formula, space group, method, average volume per atom [A^3/atom], measured
NiSbS, P213, DFT-r2SCAN, 17, volume = 16.95 Å³/atom (diffraction)